[DFT-PBEsol] Ir2ReO6 [P42/mnm]: bulk modulus B = 293 GPa
[DFT-r2SCAN] Nb₁₅Al₃Sn₂ [No. 155]: bulk modulus B = 165 GPa
[DFT-r2SCAN] CsLiFeCrV₂O₉ [No. 11]: bulk modulus B = 54 GPa
[DFT-PBEsol] FeCoB [Fmmm]: bulk modulus B = 282 GPa
[r²SCAN+rVV10] ordered Mg₀.₄Cd₀.₆S [No. 5]: bulk modulus B = 62 GPa
[DFT-r2SCAN] vanadium(III) nitride [No. 194]: bulk modulus B = 353 GPa; vs measured: VN (Fm-3m): bulk modulus 267.7 GPa (film, from elastic constants measured by line-focus acoustic microscopy)
[DFT-r2SCAN] KNa₂Sc₂TiSe₆ [No. 2]: bulk modulus B = 47 GPa
[r²SCAN+U] CuNi3O4 [Cmmm]: bulk modulus B = 195 GPa
[r²SCAN+U] SrGdMnFeO6 [P21]: bulk modulus B = 183 GPa
[r²SCAN+U] ferrous molybdate [No. 65]: bulk modulus B = 225 GPa
[DFT-r2SCAN] Zn₃RuO₄ [No. 139]: bulk modulus B = 205 GPa
[r²SCAN+U] Ba₂MnTaO₆ [No. 139]: bulk modulus B = 148 GPa
[r²SCAN+U] Al2VO4 [Cmcm]: bulk modulus B = 214 GPa
[DFT-r2SCAN] Na₂Ti₅Se₈ [No. 12]: bulk modulus B = 60 GPa
[DFT-r2SCAN] Ca2CuTaO6 [P21/c]: bulk modulus B = 170 GPa
[r²SCAN+rVV10] In2Se3 [P-3m1]: bulk modulus B = 35 GPa; vs measured: In2Se3 (beta' (monoclinic, layered), C2/m): bulk modulus 41.7 GPa (powder, synchrotron XRD in diamond anvil cell)
[DFT-r2SCAN] SbAs [P213]: bulk modulus B = 26 GPa
[r²SCAN+U+rVV10] WO2Cl2 [Pmc21]: bulk modulus B = 34 GPa
[DFT-r2SCAN] Ca₂CrOsO₆ [No. 14]: bulk modulus B = 189 GPa
[DFT-r2SCAN] LuMnB₂ [No. 62]: bulk modulus B = 134 GPa
[r²SCAN+U] manganic oxide [No. 148]: bulk modulus B = 194 GPa; vs measured: Mn2O3 (Ia-3): bulk modulus 169.1 GPa (powder, synchrotron X-ray diffraction in a diamond anvil cell)
[DFT-r2SCAN] half-Heusler LiMnAs: bulk modulus B = 55 GPa
[DFT-r2SCAN] MgZnMo2N4 [Pm]: bulk modulus B = 267 GPa
[DFT-r2SCAN] Nb₆Mn₆ZnGaSi₄ [No. 189]: bulk modulus B = 156 GPa
[DFT-r2SCAN] SrNi₄BeSi₃ [No. 63]: bulk modulus B = 133 GPa
[DFT-r2SCAN] monoclinic zirconium(IV) oxide [No. 14]: bulk modulus B = 190 GPa; vs measured: bulk modulus 210 GPa (ZrO2 type, 7-coordinated)
[r²SCAN+rVV10] divanadium pentoxide [No. 12]: bulk modulus B = 73 GPa; vs measured: V2O5 (Pmmn): bulk modulus 50 GPa
[DFT-r2SCAN] SrMg(CO3)2 [R-3]: bulk modulus B = 90 GPa
[r²SCAN+rVV10] ordered KCrTe₁.₇₅Se₀.₂₅ [No. 156]: bulk modulus B = 40 GPa
[DFT-r2SCAN] Cd₃InCr₈AsS₁₅ [No. 6]: bulk modulus B = 88 GPa
[DFT-r2SCAN] AlNbO4 [Pbcn]: bulk modulus B = 249 GPa
[DFT-r2SCAN] Hg₅Ni₃O₈ [No. 166]: bulk modulus B = 116 GPa